Calculated properties

1. CsSr2Nb3O10 (P4/mmm), neutral Sr vacancy, 32-atom cell: CAM-B3LYP (remark: doubtful: the k-mesh, or the interpolation on it, may be too coarse) calculated largest gap near EF 1.934 eV, total spin magnetic moment of the cell 2 μ_B, max. atomic spin moment ms 0.498 μ_B
2. Zn4SSe3 (P-43m), neutral native Zn interstitial (Zn_i), 32-atom cell: r²SCAN calculated largest gap near EF 1.351 eV, calculated gap between the highest occupied and lowest unoccupied levels 0.030 eV
3. 6H-ZnS (P6_3mc), Cr at the Zn position (Cr_Zn) (site 3 of 3), 1 in 18: HSE (remark: doubtful) calculated largest gap near EF 1.658 eV; vs experimental value: undoped ZnS (6H, P63mc): band gap = 3.84 eV
4. MoO3-II (P2_1/m), Lu at the Mo position (Lu_Mo), 1 in 8: r2SCANh calculated largest gap near EF 2.080 eV, calculated gap between the highest occupied and lowest unoccupied levels 2.080 eV, total spin magnetic moment of the cell 3 μ_B, max. atomic spin moment ms 1.345 μ_B; vs experimental value: undoped MoO3 (orthorhombic alpha-MoO3, Pnma): band gap = 3.2 eV